Sn$_6$AuNi (C2/m) by DFT (r2SCAN) -> unit cell dimension a 13.27 angstrom, b 9.286 angstrom, c-axis length 9.414 angstrom, density 7.779 g/cm3, mean nearest-neighbour (NN) spacing 2.580 angstrom, conventional unit-cell parameter β 134.6 degrees
AlGa$_5$As$_2$Sb$_4$ (Pm), Hg$_\text{Al}$ defect, 1 in 4 by DFT-PBEsol (remark: doubtful) -> substitutional energy 0.97 eV
ZrSc$_2$O (P6$_3$/mmc), (11-20) surface plane, 6.3 Å film by DFT (r2SCAN) -> specific surface energy 1.47 J/m2
Mo$_2$V$_9$ (C2/m), (110) surface plane, 7.9 Å film by hybrid DFT (HSE06) (remark: doubtful: it includes the strain energy of another functional's geometry) -> specific surface energy 2.90 J/m2
AlGa$_2$BN$_4$ (P-42m), N$_\text{i}^{×}$ defect, 32-atom cell by vdW-DF-cx -> net spin magnetisation per cell 1 μ_B, largest atomic spin magnetic moment 0.455 μ_B
TaLi$_2$O$_3$ (C2/m) by DFT-PBEsol (remark: doubtful: the gap is so narrow that the bands may be inverted) -> m$_e$* 1.42 m_e
AlAgSiS$_4$ (I-4), Zn$_\text{Al}$ defect, 1 in 5 by DFT-PBEsol (remark: doubtful) -> net spin magnetisation per cell 0.217 μ_B, largest atomic spin magnetic moment 0.011 μ_B
InRuO$_4$ (P2/c) by DFT-PBEsol (remark: not the ground state; doubtful) -> G$_H$ 64.99 GPa, E$_{Hill}$ 173.2 GPa, isotropic Poisson ratio (VRH) 0.333, longitudinal wave velocity of the polycrystalline aggregate 6.231 km s⁻¹, shear sound speed (polycrystalline) 3.119 km s⁻¹, Debye temperature from elastic constants 460.2 K
InAlPSb (Cc), (010) surface, 4.2 Å film by DFT (r2SCAN) -> specific surface energy 0.51 J/m2
Nb$_{10}$Si$_6$C (P-31m), Nb$_\text{i}^{×}$ defect, 34-atom cell, from the pure elements by DFT (r2SCAN) -> E$_{form}$ 5.20 eV
P$_2$S$_3$ (Pmn2$_1$), atomically thin sheet, 1 layer by MACE-MPA-0+D3(BJ) (machine-learned potential) (remark: doubtful: it relaxed to a cell whose proportions differ from the given one's by over 8%) -> energy of cleavage 0.17 J/m2
Ba3ZnO4 (R-3c), neutral Ba vacancy, 32-atom cell by DFT (r2SCAN) -> mean radial shift ⟨Δr⟩ of the defect's first neighbours (negative if inward) 0.230 angstrom, largest displacement magnitude among host-lattice atoms 0.315 angstrom
SrZnO2 (Pnma), (010) surface, 6.6 Å film by HSE12 -> calculated E$_{gap}$ 3.58 eV [lab value: SrZnO2 (Pnma): band gap 3.95 eV (nanostructure, optical absorption edge)]
SnAu$_3$Pd$_4$ (I4/mmm), (100) surface plane, 6.3 Å film by r²SCAN+D3(BJ) -> density of states within about 0.2 eV of the Fermi energy 0.324 states/eV per atom
NiIr$_4$La$_2$Ge$_3$ (P-4m2), Ag$_\text{Ir}$ defect (site 2 of 3), 1 in 12 by hybrid DFT (HSE06) -> substitutional energy 1.88 eV
Ni$_5$Pt$_4$ (I4/mmm), (100) surface plane, 3.9 Å film by DFT (r2SCAN) -> work function Φ 4.64 eV
MoKCs$_2$BrCl$_5$ (I4mm) by DFT (LDA) -> magnetic moment per atom 0.30 Bohr magnetons per atom
YLaLi$_2$Te$_4$ (P2/m), Zn$_\text{Li}$ defect (site 2 of 2), 1 in 8 by hybrid DFT (HSE06) -> substitutional energy 2.42 eV
Ti4Ru5Al (P4/mmm) by DFT-PBEsol -> mean atomic volume 14.0 Å^3/atom
Bi$_3$TeS$_2$ (P-3m1), Se$_\text{S}$ defect (6-fold site), 1 in 12 by r²SCAN+rVV10 -> substitutional energy 0.15 eV
VSe2 (Cmce) by DFT (LDA) -> density of states within about 0.4 eV of the Fermi energy 0.606 states/eV per atom, spin polarisation near the Fermi level -16.87 %, largest atomic spin magnetic moment 0.800 μ_B
Fe4Co3Ni (Pmmm), neutral Ni-on-Fe antisite (next to 4 Co and 4 Ni), 32-atom cell by BEEF-vdW -> density of states within about 0.4 eV of the Fermi energy 0.897 states/eV per atom, spin polarisation near the Fermi level -69.14 %, net spin magnetisation per cell 64.48 μ_B, largest atomic spin magnetic moment 2.741 μ_B
AuWTa, (100) slab, about 8 Å thick, with Ag for the outermost Au by DFT-PBEsol -> work function Φ 4.19 eV
AuSr$_2$Ge$_3$ (Fmmm), Ga$_\text{Ge}$ defect (site 2 of 2), 1 in 12 by hybrid DFT (HSE06) -> density of states within about 0.4 eV of the Fermi energy 0.219 states/eV per atom